Simulation summary

With r²SCAN+rVV10, we obtain for BaAgInTe3 (barium silver indium telluride) (space group P2_1/m) an enthalpy of formation of -0.9 eV atom⁻¹.

Calculations on intermetallic Hf2MoAu (space group P4/mmm) with r2SCAN yield an enthalpy of formation of -0.4 eV atom⁻¹.

With r²SCAN+rVV10, we obtain for RbLaTe4 (rubidium lanthanum telluride) (space group P4/nbm) an enthalpy of formation of -1.2 eV atom⁻¹.

With r²SCAN+rVV10, we obtain for C16H12O5S (space group P-1) an enthalpy of formation of -0.2 eV atom⁻¹.

Calculations on Rb2AuTaSe4 (space group Fddd) with r²SCAN+rVV10 yield an enthalpy of formation of -1.0 eV atom⁻¹.

With r2SCAN, we obtain for Er3InN (erbium indium nitride) (space group Pm-3m) an enthalpy of formation of -1.2 eV atom⁻¹.

With r2SCAN, we obtain for AgSbF6 (space group P-31c) an enthalpy of formation of -2.2 eV atom⁻¹.

Calculations on FeCoNi (space group I4mm) with r2SCAN yield an enthalpy of formation of 0.0 eV atom⁻¹.

Calculations on intermetallic CaIn6Ga2 (space group C2/m) with r2SCAN yield an enthalpy of formation of -0.1 eV atom⁻¹.

Calculations on cubic ye'elimite (Ca4Al6O16S) (space group I-43m) with r2SCAN yield an enthalpy of formation of -3.1 eV atom⁻¹. Measurements on Ca4Al6O16S (mainly orthorhombic ye'elimite with minor cubic polymorph, Pcc2) find a formation enthalpy of -8524 kJ/mol (powder, 298.15 K).

With r2SCAN, we obtain for Ca10V6O25 (calcium vanadium oxide) (space group P-3) an enthalpy of formation of -3.1 eV atom⁻¹.

Calculations on CsCdInCl6 (cesium cadmium indium chloride) (space group P312) with r²SCAN+rVV10 yield an enthalpy of formation of -1.7 eV atom⁻¹.

Calculations on C2H14F4O5SZr (space group P-1) with r²SCAN+rVV10 yield an enthalpy of formation of -1.4 eV atom⁻¹.

Calculations on intermetallic Pd3Ga (space group Cmcm) with r2SCAN yield an enthalpy of formation of -0.5 eV atom⁻¹.

With r2SCAN, we obtain for intermetallic Ti6CoAl2 (space group P-62m) an enthalpy of formation of -0.3 eV atom⁻¹.

Calculations on intermetallic Ba2Au3Al5 (space group Ibam) with r2SCAN yield an enthalpy of formation of -0.6 eV atom⁻¹.

With r²SCAN+U, we obtain for RbMnP2O8 (space group P-1) an enthalpy of formation of -2.2 eV atom⁻¹.

Calculations on Ti6C5F (space group C2/m) with r2SCAN yield an enthalpy of formation of -1.3 eV atom⁻¹.

With r2SCAN, we obtain for BiKP4O12 (space group P2_1) an enthalpy of formation of -2.3 eV atom⁻¹.

Calculations on Ta3V3Sb2 (tantalum vanadium antimonide) (space group R32) with r2SCAN yield an enthalpy of formation of -0.2 eV atom⁻¹.

With r²SCAN+U, we obtain for U2Ta6O19 (uranium tantalum oxide) (space group Cmcm) an enthalpy of formation of -3.3 eV atom⁻¹.

With r2SCAN, we obtain for intermetallic K2BaPb4 (space group C2/c) an enthalpy of formation of -0.5 eV atom⁻¹.

Calculations on La2MgIn8 (space group P4/mmm) with r2SCAN yield an enthalpy of formation of -0.4 eV atom⁻¹.

Calculations on intermetallic Sr2RuPtIn4 (space group Amm2) with r2SCAN yield an enthalpy of formation of -0.5 eV atom⁻¹.

With r²SCAN+U, we obtain for CaMnF4 (space group P4/nbm) an enthalpy of formation of -3.6 eV atom⁻¹.

With r2SCAN, we obtain for intermetallic TaAu4Zn5 (space group P4/mmm) an enthalpy of formation of -0.2 eV atom⁻¹.

Calculations on Ba2CdBiP (barium cadmium bismuth phosphide) (space group P2_1/m) with r²SCAN+rVV10 yield an enthalpy of formation of -1.0 eV atom⁻¹.

With r2SCAN, we obtain for Ca5Ni15B4 (calcium nickel boride) (space group P6_3/mmc) an enthalpy of formation of -0.3 eV atom⁻¹.

With r2SCAN, we obtain for intermetallic Er4NiGa12 (space group Im-3m) an enthalpy of formation of -0.6 eV atom⁻¹.

Calculations on Hf3Ni6P5 (hafnium nickel phosphide) (space group Pmmn) with r2SCAN yield an enthalpy of formation of -0.9 eV atom⁻¹.

Calculations on Ca2Ga3Ge (calcium gallium germanide) (space group Cm) with r2SCAN yield an enthalpy of formation of -0.5 eV atom⁻¹.

Calculations on KEu2F8 (potassium europium fluoride) (space group C2/m) with r2SCAN yield an enthalpy of formation of -3.5 eV atom⁻¹.